Computed values

Crystal; Symmetry; System; Method; Volume [Å³ per atom]; observed
MgCdSe2; P-4m2; -; DFT (PBEsol); 27.2; -
orthorhombic ScMoN3; Ama2; biaxially strained by +1.5% in the (100) plane; rMS-RPBEl; 13.7; -
tetragonal NbPd4; I4/m; biaxially strained by -1% in the (001) plane; r2SCAN meta-GGA; 15.1; -
Heusler Rh2CuSn; Fm-3m; -; DFT-LDA; 14.0; volume = 14.51 Å³/atom (diffraction)